DFT results

Q: What does PBEsol give for hexagonal hafnium nickel germanide (HfNi6Ge6) [P6/mmm]?
A: The K_0 is 172 GPa.

Q: What does vdW-DF3-opt1 give for Pb2GaO3Br [P4/nmm] (at 9 GPa)?
A: The computed E_g (direct) is 1.842 eV.

Task: estimate the PET-OMAD-S (machine-learned potential) result for rhombohedral Ga6Al2P5Sb3 [R3m].
Answer: Hill shear modulus 33.62 GPa, Hill-averaged Young's modulus 86.00 GPa, elastic stiffness constant C11 110.8 GPa, elastic stiffness constant C12 42.18 GPa, elastic stiffness constant C13 36.46 GPa and elastic stiffness constant C33 133.5 GPa

In experiments on YAs (Fm-3m), the volume is 24.21 Å³/atom (diffraction).
Q: What does r2SCAN give for CsCl-type YAs?
A: The cell volume per atom is 23 Å^3/atom.

Task: estimate the PBEsol result for orthorhombic IrPtRh4Ni2Al8 [Imm2].
Answer: spectral reflectance at 589 nm 49.74 %, 589 nm refractive index 2.059, extinction coefficient at 589 nm 2.651, 193 nm refractive index 2.056 and extinction coefficient at 193 nm 1.864

Q: What does r2SCAN give for Gd2CN2O2 [P-3m1] (+1.5% biaxial strain in the (0001) plane)?
A: The cell volume per atom is 15 Å^3/atom.

Q: What does PBEsol give for MnAu6Ag2 [C2/m] (+1.2% biaxial strain in the (100) plane)?
A: The density of states N(E) averaged over approximately E_F ± 0.2 eV is 0.309 states/eV per atom, the DOS spin polarization near E_F is -6.35 %, the maximum local spin moment is 4.082 μB, the E_strained − E_unstrained is 2.818 meV atom⁻¹ and the half-trace of the in-plane stress tensor (compression negative) is 2.194 GPa.

Q: What does vdW-DF-C09 give for Cd5S4Se [I4/m] (+1% uniaxial strain along [001])?
A: The cell volume per atom is 21 Å^3/atom.